Simulation summary

[PBE] EuZnS2 in No. 166: lattice constant a = 3.927 Å, lattice constant c = 18.81 Å, density = 5.583 g/cm³, mean distance to the nearest neighbour = 2.701 Å
[r2SCAN] ScIn2YN4 in No. 156, -1.5% biaxial strain in the (11-20) plane: theoretical smallest direct gap = 1.162 eV
[PBE] body-centered cubic Nb: volume = 18.1 Å³/atom; vs lab value: volume = 17.98 Å³/atom (diffraction)
[PBE] WMoP2As2 in No. 8, +2% uniaxial strain along [001]: density of states within about 0.2 eV of the Fermi level = 0.189 states/eV per atom
[PBE+D3(BJ)] MoReS3Se in No. 156: volume = 17.7 Å³/atom
[PBE+U] Eu3ZrBi3Sb2 in P63/mcm: lattice constant a = 9.850 Å, lattice constant c = 6.545 Å
[PBE] zinc blende AlAs: lattice constant a = 5.732 Å, density = 3.593 g/cm³, mean distance to the nearest neighbour = 2.482 Å, shortest distance from Al to its first shell of neighbours = 2.482 Å, longest distance from Al to its first shell of neighbours = 2.482 Å; vs lab value: a = 5.631 Å (cubic), density = 3.7 g/cm³ (zincblende, 298 K)
[PBE] NbMo3N4 in P-6m2, +1% biaxial strain in the (0001) plane: volume = 10.4 Å³/atom
[PBE] InCu2 in No. 164: density of states within about 0.2 eV of the Fermi level = 0.324 states/eV per atom, mean Fermi velocity = 10.12 10⁵ m/s
[PBE+D3(BJ)] V2WMoS8 in No. 25: longest distance from Mo to its first shell of neighbours = 2.387 Å
[PBEsol] InBiS2 in No. 187: volume = 27.7 Å³/atom
[PBE] cubic TiS2: theoretical band gap = 0.00 eV; vs lab value: TiS2 (P-3m1): band gap = 0.2 eV (approximate, degenerate semiconductor)
[CHGNet 0.3.0 (machine-learned potential)] Al2PSb in No. 156, -3% uniaxial strain along [11-20], other dimensions held (remark: without LO-TO splitting): top optical phonon = 368 cm-1
[PBE] La4CoZn in No. 216: volume = 28.0 Å³/atom
[MACE-MPA-0 (machine-learned potential)] Ru4GeSi3 in No. 146: volume = 13.6 Å³/atom
[PBEsol] CdZnSe2 in R3m: lattice constant a = 4.132 Å, lattice constant c = 20.45 Å, density = 5.532 g/cm³, mean distance to the nearest neighbour = 2.490 Å